{"formula": "strontium hafnium iron oxide (Sr2HfFeO6)", "sg": "Fm-3m, cubic", "xc": "SevenNet-l3i5 (machine-learned potential)", "volume [Å³/atom]": 13.0}
{"formula": "Cu4GeSiO8", "sg": "I-4, tetragonal", "xc": "r2SCAN", "net magnetic moment [μB/atom]": 0.29}
{"formula": "PdAuAg6", "sg": "P4/mmm", "case": "-1.6% biaxial strain in the (001) plane", "xc": "LAK", "density of states within about 0.2 eV of the Fermi level [states/eV per atom]": 0.231}
{"formula": "molybdenum rhenium sulfide (Mo3ReS8)", "sg": "Imm2, orthorhombic", "case": "ε_biax = +0.5% in the (010) plane", "xc": "PBE+D3(BJ)", "lattice constant a [Å]": 3.149, "lattice constant b [Å]": 24.04, "lattice constant c [Å]": 5.481, "density [g/cm³]": 5.846, "mean distance to the nearest neighbour [Å]": 2.394, "shortest distance from Mo to its first shell of neighbours [Å]": 2.399}
{"formula": "BN", "sg": "Fmm2, orthorhombic", "case": "-3% axial strain in the [010] direction", "expt.": "BN (hexagonal (h-BN), P63/mmc): smallest direct gap 6.4 eV (film, 300 K, photocurrent spectroscopy)", "xc": "LDA", "calculated smallest direct gap [eV]": 4.409}
{"formula": "tantalum oxide (Ta2O5)", "sg": "Cm, monoclinic", "expt.": "Ta2O5 (phase not stated): formation enthalpy -2090.9 kJ/mol (298 K)", "xc": "PBEsol", "formation energy [eV/atom]": -2.87}
{"formula": "Mg2TlAlCl8", "sg": "Cmmm", "xc": "PBEsol", "calculated band gap [eV]": 3.28}
{"formula": "Mn-Fe-Co compound Mn2FeCo", "sg": "Pmm2, orthorhombic", "xc": "MACE-MPA-0 (machine-learned potential)", "lowest optical phonon at the zone centre (negative if imaginary) [cm⁻¹]": 125.8}
{"formula": "α-SnO", "sg": "P4/nmm", "case": "+1.2% biaxial strain in the (001) plane", "xc": "PBE+D3(BJ)", "remark": "without LO-TO splitting", "highest zone-center phonon frequency [cm-1]": 430}
{"formula": "TiNi", "sg": "P-6m2", "case": "on the lattice of TiCu", "xc": "PBE", "density of states within about 0.2 eV of the Fermi level [states/eV per atom]": 1.730, "mean Fermi velocity [10⁵ m/s]": 2.306, "largest spin moment on one atom [μB]": 0.001}
{"formula": "TiSiO4", "sg": "F-43m, cubic", "xc": "WC", "remark": "without LO-TO splitting", "highest zone-center phonon frequency [cm-1]": 1070}
{"formula": "Hf2ZrTiO8", "sg": "C222", "case": "+1.5% biaxial strain in the (001) plane, other dimensions held", "xc": "PBEsol", "mean distance to the nearest neighbour [Å]": 2.022, "shortest distance from Ti to its first shell of neighbours [Å]": 1.971, "longest distance from Ti to its first shell of neighbours [Å]": 2.051}
{"formula": "scandium gallium silicide (Sc3GaSi)", "sg": "Pm-3m, cubic", "xc": "PET-OMAD-S (machine-learned potential)", "bulk modulus [GPa]": 60}
{"formula": "vanadium niobium carbide (VNbC2)", "sg": "P-6m2, hexagonal", "case": "ε_biax = -1.5% in the (0001) plane", "xc": "AM05", "density of states within about 0.2 eV of the Fermi level [states/eV per atom]": 0.900, "mean Fermi velocity [10⁵ m/s]": 2.774, "spin polarisation near the Fermi level [%]": -1.15, "largest spin moment on one atom [μB]": 0.302}
{"formula": "C15 LaNi2", "sg": "Fd-3m", "case": "+0.5% biaxial strain in the (110) plane", "xc": "PET-OMat-S (machine-learned potential)", "energy relative to the unstrained cell [meV/atom]": 0.322, "mean in-plane stress, positive in tension [GPa]": 0.619}
{"formula": "GeSi5", "sg": "C2/m, monoclinic", "case": "-3% axial strain in the [010] direction", "xc": "LDA", "lattice constant a [Å]": 14.37, "lattice constant b [Å]": 3.718, "lattice constant c [Å]": 9.223, "density [g/cm³]": 2.987, "mean distance to the nearest neighbour [Å]": 2.323, "shortest distance from Ge to its first shell of neighbours [Å]": 2.345}
{"formula": "hafnium sulfide (HfS)", "sg": "Fm-3m, cubic", "xc": "PBEsol", "density of states within about 0.2 eV of the Fermi level [states/eV per atom]": 0.589, "mean Fermi velocity [10⁵ m/s]": 8.499}
{"formula": "strontium bismuth oxide (SrBi2O6)", "sg": "P-31m, trigonal", "case": "-3% axial strain in the [0001] direction", "expt.": "unstrained SrBi2O6 (P-31m): volume 15.77 Å³/atom (diffraction)", "xc": "MACE-MPA-0 (machine-learned potential)", "volume [Å³/atom]": 16.5}
{"formula": "purple gold (Al2Au)", "expt.": "formation enthalpy -30.2 kcal/mol (298 K)", "xc": "PET-OMat-S (machine-learned potential)", "formation energy [eV/atom]": -0.44}
{"formula": "ZrO2", "sg": "P42/nmc", "case": "+3.6% biaxial strain in the (001) plane", "expt.": "unstrained ZrO2 (tetragonal, P42/nmc): highest zone-centre phonon 648 cm⁻¹ (powder, Raman spectroscopy)", "xc": "PBE", "remark": "without LO-TO splitting", "highest zone-center phonon frequency [cm-1]": 594}
{"formula": "TiSiC2", "sg": "P3m1, trigonal", "case": "ε_biax = +1% in the (0001) plane", "xc": "LDA", "mean electron effective mass [m_e]": 0.84}
{"formula": "magnesium cadmium zinc oxide (MgCdZnO3)", "sg": "P3m1, trigonal", "xc": "HSE06", "calculated band gap [eV]": 1.24}
{"formula": "TaSbCl", "sg": "P3m1, trigonal", "xc": "rev-vdW-DF2", "remark": "doubtful", "density of states within about 0.2 eV of the Fermi level [states/eV per atom]": 0.421}
{"formula": "Pt-Zn-Ga compound Pt4Zn3Ga3", "sg": "P2/m, monoclinic", "xc": "PBE", "density [g/cm³]": 11.76, "mean distance to the nearest neighbour [Å]": 2.544, "lattice constant a [Å]": 5.300, "lattice constant b [Å]": 4.259, "lattice constant c [Å]": 7.419, "β of the conventional cell [°]": 90.12}